| crystal | symmetry | system | functional | remark | result | experimental value |
|---|---|---|---|---|---|---|
| rhombohedral Re$_2$Co$_4$TlGa | R$\bar{3}$m | - | WC | not the ground state | N(E) within ~0.2 eV of E$_F$ 1.018 states/eV per atom; spin polarization near E$_F$ 3.97 %; maximum spin magnetic moment on a single atom 1.101 μB | - |
| monoclinic GaScO$_3$ | C2/m | with the lattice vectors of GaAlO$_3$ | PW91 | - | computed E$_{gap}$ 4.22 eV | - |
| zinc-blende niobium mononitride | - | - | PBEsol | doubtful: it includes the strain energy of another functional's geometry | energy relative to wurtzite 45.96 meV atom⁻¹ | - |
| rhombohedral Cd$_2$HfSnO$_6$ | R3 | - | MACE-MPA-0 (machine-learned potential) | - | B$_0$ 132 GPa | - |
| orthorhombic LaIn$_2$ | Imma | - | PBEsol | - | N(E) within ~0.2 eV of E$_F$ 0.739 states/eV per atom; melting temperature T$_m$ 1224 K | LaIn2 (phase not stated): melting point 1153 °C, or 1426 K (incongruent, peritectic) |
| orthorhombic silicon carbide (SiC) | Pmma | - | PBE | - | N(E) within ~0.2 eV of E$_F$ 0.199 states/eV per atom; average electron speed at the Fermi level 7.955 10⁵ m/s | - |
| orthorhombic Hf$_2$GeSiTe$_8$ | Pmmm | - | PBEsol | - | N(E) within ~0.4 eV of E$_F$ 0.598 states/eV per atom | - |
| trigonal CdZnO$_2$ | P3m1 | under uniaxial strain of -1% in the [0001] direction | HSE06 | - | computed E$_{gap}$ 1.25 eV | - |
| cubic CoCu | Pm$\bar{3}$m | - | MEAM (force field) | - | B$_0$ 156 GPa | - |
| FePdNiPt | P4/mmm | - | WC | doubtful: the average over energy may be far from the value at the Fermi level itself, and can even change the other way | N(E) within ~0.2 eV of E$_F$ 0.916 states/eV per atom | - |
| tetragonal HfMoO$_5$ | I4mm | - | PBEsol | doubtful | m$_h$* (harmonic average over directions) 1.522 mₑ | - |
| triclinic Se$_3$As$_2$S$_{11}$ | P$\bar{1}$ | - | PET-OMat-S+D3(BJ) (machine-learned potential) | without LO-TO splitting | highest optical phonon frequency at Γ 414 cm-1 | - |
| rhombohedral ScBiFe$_2$O$_6$ | R3 | FM ordering | r²SCAN | - | magnetic moment 0.60 μB per atom | - |
| monoclinic PbSi$_5$Ge$_6$ | C2 | - | HSE06@PBE | - | computed direct band gap 1.013 eV | - |
| SnPbS4 | I-4 | - | PET-OMAD-S (machine-learned potential) | - | atomic volume 27.5 Å³/atom | - |
| rhombohedral Cs$_2$Ni$_3$CrF$_{12}$ | R$\bar{3}$m | - | PBE+U | - | magnetic moment 0.44 μB per atom | - |
| orthorhombic Pd$_3$Cu | Pmmm | - | EAM (force field) | without LO-TO splitting | highest optical phonon frequency at Γ 225 cm-1 | - |
| HfNb | Pm-3m | - | PET-OMat-S (machine-learned potential) | - | atomic volume 20.0 Å³/atom | - |
| monoclinic SnGe$_7$Se$_8$ | Cm | (001) in-plane biaxial strain of +2.4% | LDA | - | atomic volume 23.1 Å³/atom | - |
| monoclinic PbZn$_3$Se$_2$Te$_2$ | Cm | - | HSE06@PBE | - | computed E$_{gap}$ 1.46 eV | - |
| α-GeTe | R3m | +1.6% biaxial strain in the (11-20) plane, other dimensions held | CHGNet 0.3.0 (machine-learned potential) | without LO-TO splitting | highest optical phonon frequency at Γ 69 cm-1 | unstrained GeTe (rhombohedral ferroelectric, R3m): highest zone-centre phonon 127 cm⁻¹ (Raman scattering) |
| rhombohedral YSc$_3$GaN$_5$ | R3m | with the lattice vectors of YSc$_3$InN$_5$ | r²SCAN | - | m$_h$* (harmonic average over directions) 0.595 mₑ | - |
| monoclinic Sn$_3$GeO$_8$ | C2/m | (001) in-plane biaxial strain of +3% | PBE | - | electron effective mass 0.14 mₑ | - |
| Ruddlesden-Popper Sr2ZrO4 | I4/mmm | -4.5% biaxial strain in the (001) plane, other dimensions held | BLYP | doubtful | electron effective mass 0.50 mₑ | - |